C8H9BrF3NO (P1): theory against experiment

### Volume
| source | value | notes |
|---|---|---|
| r²SCAN+rVV10 | 9.99 Å³/atom | calculated |
| expt. | 10.84 Å³/atom | 200 K, diffraction |